DFT results

compound  space group  case  theory  remark  result  experiment
O6Si2Ti  C2  -  PBE  doubtful  conduction-band effective mass 5.09 m₀  -
wurtzite InP  P63mc  -  PBE  -  frequency of the lowest Γ-point optical mode (negative values denote imaginary frequencies) 52.26 cm-1  -
Na2SrV4  Ima2  -  PBE  -  magnetization M 0.00 Bohr magnetons per atom  -
B2 CoTi  Pm-3m  -  revPBE  -  atomic volume 13.6 A^3/atom  -
D022 NbPd3  I4/mmm  +2.4% biaxial strain in the (100) plane, other dimensions held  PBE  -  density of states within about 0.2 eV of the Fermi energy 0.511 states/eV per atom; mean Fermi speed 4.324 10⁵ m/s; E(ε) − E(0) 22.66 meV atom⁻¹; average of the two in-plane principal stresses (tension taken as positive) 8.984 GPa  -
FeRuSi4  R-3m  -  PBE  -  atomic volume 14.2 A^3/atom  -
GaLiO6Sn2  R3  -  SevenNet-0 (machine-learned potential)  -  single-crystal elastic constant C44 42.79 GPa; ν_VRH 0.320; aggregate compressional wave velocity V_P 5.849 km/s; transverse sound velocity v_t of the polycrystalline aggregate 3.007 km/s; elastic Debye temperature θ_D 445.7 K  -
enargite-type copper selenophosphate  -  biaxially strained by -0.5% in the (100) plane  HSEsol  -  theoretical band gap E_g 1.09 eV  Cu3PSe4 (Pmn21): optical gap = 1.4 eV (at room temperature, by diffuse reflectance, on a powder)
Ba3O5Ti  I4/mcm  -  r2SCAN  -  atomic volume 17.7 A^3/atom  -
LaBiAl2O6  R32  -  r2SCAN  -  hole effective mass (harmonic mean over directions) 1.817 m₀  -
CoCu  P-6m2  biaxially strained by -0.8% in the (11-20) plane  LDA  -  density of states within about 0.2 eV of the Fermi energy 1.193 states/eV per atom; mean Fermi speed 2.781 10⁵ m/s; spin polarisation near the Fermi level -65.85 %; maximum atom-resolved spin moment 1.429 Bohr magnetons  -
ruthenium  -  biaxially strained by +1% in the (0001) plane  GFN1-xTB (tight binding)  -  atomic volume 14.3 A^3/atom  unstrained Ru (P63/mmc): volume = 13.55 Å³/atom (diffraction)